Computed values

phenacite-type zinc orthogermanate by r2SCAN meta-GGA -> V/N 13.3 Å^3/atom [observed: volume = 13.41 Å³/atom (diffraction)]
YGeTe3 (C2/m) by r2SCAN meta-GGA -> K0 16 GPa
Sr3Y4O9 (strontium yttrium oxide) (C2/m) by HSE06 hybrid DFT -> calculated energy gap 4.77 eV
K2CuV2O8 (P21) by r2SCAN+U -> shear modulus μ 15 GPa, Young's modulus 39 GPa
Tl2ZrO3 (thallium zirconium oxide) (Cmcm) by the study of doping limits (r2SCAN, against HSE06's band edges) -> p-type pinning energy relative to the VBM 0.46 eV
NaY2TiO5Cl (P4/nmm) by r2SCAN+rVV10 -> shear modulus μ 53 GPa, Young's modulus 135 GPa
Ni6Mo2Sb2O17 (R32), (0001) facet by HSE06, as a correction to r2SCAN+U+rVV10 -> IP_HSE06 9.40 eV, depth of the HSE06 conduction band edge below the vacuum level at the most stable surface 6.37 eV
ScNbN2 (R-3m) by DFT (PBEsol) -> shear modulus μ 165 GPa, Young's modulus 413 GPa
Li4Ba6Sr6Ag2Sc6Hf3O24Te6 (F222) by r2SCAN meta-GGA -> calculated energy gap 2.43 eV
skutterudite BaRu4Sb12 by r2SCAN meta-GGA -> E_form -0.39 eV atom⁻¹
Y2ScAlO6 (yttrium scandium aluminum oxide) (P2_1/c) by HSE06 hybrid DFT -> calculated energy gap 6.33 eV
Rb2CuVTe4 (rubidium copper vanadium telluride) (Fddd), (001) facet by r2SCAN+rVV10 -> specific surface energy 0.18 J/m^2